First-principles data

When cubic scandium fluoride is calculated with PBE0, the calculated band gap is 9.61 eV.

We ran HSE06@PBE on Hf1 O4 Zr1 (I-4m2) (biaxial ε_∥ = -1.5%, (001) plane) and found that its calculated band gap is 6.23 eV.

We ran r2SCAN on Pb2ZrSnO6 (Pmm2) and found that its calculated band gap is 2.80 eV.

We ran PBE0@PBE on cesium hexafluorobromate (R-3) (uniaxially strained by -0.75% along [0001]) and found that its calculated band gap is 6.14 eV.

When magnesium silicon nitride (P-6m2) is calculated with PBEsol, the calculated band gap is 0.32 eV. Experiment gives MgSiN2 (wurtzite-type superstructure, orthorhombic, Pna21) a band gap of 5.6 eV (powder, X-ray absorption and emission spectroscopy).

We ran PBE0@PBE on GaAl4As5 (Cm) (-2% uniaxial strain along [001]) and found that its calculated band gap is 2.50 eV.

When S3 Se2 Zn5 (R3m) (at 1 GPa) is calculated with PBEsol+D3(BJ), the calculated band gap is 1.87 eV.

We ran PBE0 on Cd1 Hg1 S2 (Pmn2_1) and found that its calculated band gap is 1.73 eV.

When Al1 Ga3 O6 (R3) (uniaxially strained by +1.5% along [0001]) is calculated with GW (G₀W₀@PBE), the calculated band gap is 5.27 eV. Measurements on Al0.5Ga1.5O3 (alloy, monoclinic beta, C2/m) find a band gap of 5.15 eV (film, XPS energy loss onset).

We ran r²SCAN0 on rhombohedral barium titanate and found that its calculated band gap is 5.10 eV. Experimentally, BaTiO3 (P4mm) has a band gap of 3.3 eV (n-type).

When germanium nitride (I-43d) is calculated with r2SCAN, the calculated band gap is 2.34 eV.

When BaSrZr2O6 (Amm2) (+2.4% uniaxial strain along [001]) is calculated with HSE06, the calculated band gap is 4.77 eV.

We ran HSE06 on FeSi-type ruthenium monosilicide (biaxially strained by -2.25% in the (001) plane, cell otherwise fixed) (remark: doubtful: the step to a band edge, which was taken from another method's bands, may not hold here) and found that its calculated band gap is 0.63 eV. As measured, unstrained RuSi (P213) has a band gap of 0.26 eV (electrical transport).

When Al3 As1 Ga1 P3 (Pmm2) is calculated with HSE06, the calculated band gap is 2.14 eV.

When cubic perovskite BiAlO3 (Pm-3m) (relaxed from R-3m) is calculated with WC, the calculated band gap is 1.50 eV.

When N8 Sc7 Y1 (Cmmm) is calculated with PBE, the calculated band gap is 0.00 eV.